Calculated properties

In5AlP3As3 (space group P3m1, no. 156) was studied in PET-OMAD-S (machine-learned potential), where its average volume per atom equals 25.9 A^3/atom.
Within DFT-PBEsol, BC8 C is found to have a computed minimum direct energy gap of 2.334 eV. Experiment gives C (diamond, Fd-3m) a smallest direct gap of 7.4 eV (300 K).
Within DFT-PBE, ZnSiN2 (space group P3m1, no. 156) (under 3 GPa pressure) is found to have a unit-cell parameter a of 3.058 Å, a cell length c of 5.238 Å, a density of 4.756 g/cm^3, an average nearest-neighbour interatomic distance of 1.788 Å, a min. N–1NN distance of 1.659 Å and a longest N–X distance (X = first-shell neighbor) of 2.095 Å.
BiSbSeTe2 (space group C2/m, no. 12) was studied in DFT (LDA), where its average volume per atom equals 30.1 A^3/atom.
PbSb2O6 (space group R-3m, no. 166) (under 1.5 GPa pressure) was studied in B3LYP, where its computed energy gap equals 3.84 eV. As measured, PbSb2O6 (P-31m) at ambient pressure has a band gap of 3.54 eV (powder, UV-vis diffuse reflectance).
Within DFT-PBEsol, HfZr2SnO8 (space group Amm2, no. 38) (under +4.5% shear between [001] and [100]) is found to have an average nearest-neighbour interatomic distance of 2.045 Å, a min. Sn–1NN distance of 2.051 Å and a longest Sn–X distance (X = first-shell neighbor) of 2.071 Å.
Within PET-MAD-S 1.6 (machine-learned potential), TiWC2 (space group R-3m, no. 166) is found to have an average volume per atom of 10.2 A^3/atom.
Hf3Ge2 (space group P4/mbm) was studied in DFT (r2SCAN), where its D(E) averaged from about 0.2 eV below to about 0.2 eV above E_F equals 0.598 states/eV per atom.
SiSe2 (space group I-42d) was studied in DFT-PBE (remark: without LO-TO splitting), where its highest Γ-point phonon frequency equals 429 cm⁻¹. In experiments on SiSe2 (bulk chain structure of edge-sharing tetrahedra, Ibam), the highest zone-centre phonon is 515 cm⁻¹ (Raman).
Within AM05, skutterudite CoAs3 (under +4.5% shear between [001] and [110]) is found to have a computed energy gap of 0.00 eV. In experiments on unstrained CoAs3 (Im-3), the band gap is 0.18 eV (polycrystal, approximate, thermal activation, hot-pressed, Hall coefficient vs temperature).
Pt2SbAs (space group P-6m2, no. 187) (+2% biaxial strain parallel to (0001)) was studied in DFT-PBEsol, where its average volume per atom equals 19.7 A^3/atom.
Within DFT (LDA), HgP4 (space group P21/c) (remark: without LO-TO splitting) is found to have a highest Γ-point phonon frequency of 465 cm⁻¹.
Within GW (G₀W₀@PBEsol), AlBN2 (space group P3m1, no. 156) is found to have a computed energy gap of 5.59 eV.
Within DFT (r2SCAN), KCu2TaSe4 (space group Ama2) is found to have a computed minimum direct energy gap of 1.909 eV.
fergusonite YNbO4 (space group C2/c) was studied in DFT-PBE, where its unit-cell parameter a equals 7.140 Å, its lattice parameter b equals 11.09 Å, its cell length c equals 5.128 Å, its density equals 5.410 g/cm^3, its average nearest-neighbour interatomic distance equals 1.960 Å and its lattice parameter β (conventional cell) equals 132.0 degrees. In the lab, it shows a = 7.645, b = 10.999, c = 5.317 Å (structure refinement by Weitzel & Schröcke, on the paper's own axes) and a density of 5.52 g/cm³.
Co2PdPtCu4 (space group P4mm, no. 99) (+0.75% biaxial strain parallel to (001)) was studied in DFT-PBE, where its magnetization M equals 0.48 μB per atom.